DFT results

Nb [Im-3m], (001) surface, 11.4 Å film / r²SCAN+SOC / work function 3.48 eV [lab value: work function 4.02 eV (bcc, single crystal, (001) face)]
B2 NiAl [Pm-3m], (110) surface, 6.1 Å film / PBEsol / work function 4.80 eV [lab value: work function 4.81 eV (CsCl structure (B2), (110) face, photoemission low-energy cutoff)]
trigonal C1 N2 Nb2 W1 [P3m1] / RPBE / density of states within about 0.4 eV of the Fermi level 0.171 states/eV per atom
orthorhombic niobium titanium oxide (NbTi<sub>3</sub>O<sub>8</sub>) [Cmmm] / r2SCAN / lattice constant a 6.564 Å / lattice constant b 6.613 Å / lattice constant c 5.964 Å
rhombohedral Hf2 N1 P1 [R-3m] / PBE / density of states within about 0.2 eV of the Fermi level 0.223 states/eV per atom / mean Fermi velocity 4.436 10⁵ m/s
rhombohedral aluminum indium oxide (AlInO<sub>3</sub>) [R3c] / SevenNet-l3i5+D3(BJ) (machine-learned potential) / shear modulus (Hill average) 97.26 GPa / Young's modulus (Hill average) 245.9 GPa / highest zone-centre vibration of the computed cell 689.3 cm⁻¹ / energy of mixing from In2O3 and Al2O3 in the R-3c structure 51.27 meV/atom / Poisson's ratio (Hill average) 0.264 / longitudinal speed of sound in a polycrystal 7.051 km/s
orthorhombic ordered Sn<sub>0.5</sub>Ge<sub>0.5</sub>Se<sub>0.5</sub>Te<sub>0.5</sub> [Pmc2<sub>1</sub>] / LDA (remark: doubtful) / mean electron mass 0.16 electron masses
bct Sn [I4/mmm] / PBE / density of states within about 0.4 eV of the Fermi level 0.547 states/eV per atom